Calculated properties

GGA-PBEsol run on LuHf2NbO8 in I-4m2 finished: cell volume per atom = 13.2 A^3/atom
r²SCAN run on Zn2GeSn3O6 in Cm finished: cell volume per atom = 16.4 A^3/atom
TM run on TlBiF6 in R-3 finished: cell volume per atom = 15.4 A^3/atom
r²SCAN run on barium titanium selenide (BaTiSe3) in P63/mmc, ε_[0001] = -2%, uniaxial finished: cell volume per atom = 26.0 A^3/atom
r²SCAN run on Sc3Sb2Te in P63/mmc, ε_[1-100] = -1%, uniaxial finished: cell volume per atom = 25.5 A^3/atom
r²SCAN+rVV10 run on MnC18N5H16O4 in P-1, ε_[001] = +4.5%, uniaxial finished: cell volume per atom = 9.7 A^3/atom; vs experimental value: unstrained MnC18N5H16O4 (P-1): volume = 9.96 Å³/atom (296 K, diffraction)
mBEEF run on NaAlSe2 in I-42d (remark: doubtful: it relaxed to a cell whose proportions differ from the given one's by over 8%) finished: cell volume per atom = 26.3 A^3/atom; vs experimental value: NaAlSe2 (C2/c): volume = 24.88 Å³/atom (diffraction)
GGA-PBEsol run on Cu3TaS3Te in R3m, +2% uniaxial strain along [1-100] finished: cell volume per atom = 21.5 A^3/atom
r²SCAN run on ZrCo2SiGe in I4mm finished: cell volume per atom = 13.8 A^3/atom
r²SCAN run on TaNbVN3 in P3m1, +1.5% (0001) biaxial strain finished: cell volume per atom = 10.4 A^3/atom
r²SCAN run on Sn8GePb7 in P-4, at 1 GPa finished: cell volume per atom = 36.4 A^3/atom
vdW-DF2 run on ZrW2VC4 in C2/m finished: cell volume per atom = 11.4 A^3/atom